Task: estimate the HSE06+D3(BJ) result for a two-dimensional structure of ordered In₀.₅Ga₀.₅Se (remark: doubtful).
Answer: EA 4.1 eV

Task: estimate the PBEsol result for niobium monophosphide (P6̄m2) (remark: without LO-TO splitting).
Answer: top zone-centre optical mode 368 1/cm
When NbP (I41md) is measured, the highest zone-centre phonon is 391 cm⁻¹ (single crystal, Raman at room temperature).

Q: What does r2SCAN+rVV10 give for plumbous oxide (P4/nmm)?
A: The computed energy gap is 1.5 eV.
As measured, it has a band gap of 1.9 eV (tetragonal, indirect).

Task: estimate the PBE+U result for MgAg₂CoF₇ (Ima2).
Answer: magnetic moment 0.0 Bohr magnetons per atom

Task: estimate the PBE+U result for Cs₂Tl₂MnO₄ (P2₁/m).
Answer: largest local spin magnetic moment μ_spin 2.980 μ_B

Task: estimate the rev-vdW-DF2 result for CrPC (R-3m) (at 3 GPa).
Answer: (V − V_0)/V_0 -3.211 %

Q: What does optB86b-vdW give for a sheet of BiSbSe2Te (-2% biaxial strain in its plane)?
A: The ionization potential is 5.6 eV.

Q: What does SevenNet-0 (machine-learned potential) give for NbAg (P-6m2)?
A: The V/N is 18 Å³ per atom.

Q: What does r2SCAN give for BaCoF₄ (Cmc2₁) (under biaxial strain of +0.5% in the (001) plane)?
A: The lattice parameter a is 4.207 Å, the b lattice parameter is 14.51 Å, the c-axis lattice parameter is 5.853 Å, the D_calc is 5.061 g/cm3, the mean nearest-neighbour distance is 2.117 Å and the smallest first-neighbour distance of barium is 2.629 Å.
In the lab, BaCoF4 (Cmc21) shows a = 4.217, b = 14.657, c = 5.866 Å (296 K, diffraction, on the paper's own axes). In the lab, unstrained BaCoF4 (Cmc21) shows a density of 4.98 g/cm³ (single crystal).

Task: estimate the SevenNet-0 (machine-learned potential) result for ordered Ga₀.₅Al₀.₅N (P3m1) (under biaxial strain of +1% in the (112̄0) plane).
Answer: lowest ω_opt(Γ) (< 0 if imaginary) 178.2 1/cm

Q: What does PET-OMat-S (machine-learned potential) give for BaMoP₂O₈ (C2/m) (under biaxial strain of -0.8% in the (001) plane)?
A: The V/N is 15 Å³ per atom.
Measurements on unstrained BaMoP2O8 (C2/m) find a volume of 14.06 Å³/atom (diffraction).

Task: estimate the PBEsol result for ordered Ta₀.₅Nb₀.₅Co₃ (P6̄m2) (uniaxial strain ε = -2.4% along [0001]).
Answer: V/N 11 Å³ per atom